First-principles data

DD-r2SCANH predicts that W3S5Se (space group P3m1) has a calculated direct gap E_g,dir of 1.823 eV.
When PbSnO3 (Fd-3m) is measured, the band gap is 2.8 eV (powder, UV-vis diffuse reflectance). HSE06 predicts that PbSnO3 (space group R-3) (remark: doubtful: it relaxed to a cell whose proportions differ from the given one's by over 8%) has a calculated direct gap E_g,dir of 4.497 eV.
Measurements on Sb2O3 (Pccn) at ambient pressure find a band gap of 3.32 eV (powder, UV-Vis diffuse reflectance). vdW-DF gives Sb2O3 (space group P63mc) (at 4 GPa) a calculated direct gap E_g,dir of 1.039 eV.
rSCAN predicts that GaIn3S4 (space group Cm) (biaxially strained by -1% in the (100) plane) has a calculated direct gap E_g,dir of 1.444 eV.
MS1 predicts that AuAgCl4 (space group C2/m) (under uniaxial strain of +3% in the [001] direction) has a calculated direct gap E_g,dir of 1.252 eV.
rSCAN predicts that Ag2MgSiTeSe3 (space group Cm) has a calculated direct gap E_g,dir of 1.072 eV.
r2SCANh predicts that SnF4 (space group C2/c) has a calculated direct gap E_g,dir of 5.217 eV.
HSE06+D3 predicts that SiSe2 (space group Ibam) has a calculated direct gap E_g,dir of 3.238 eV and a reciprocal of the direction-averaged inverse hole effective mass of 1.433 mₑ.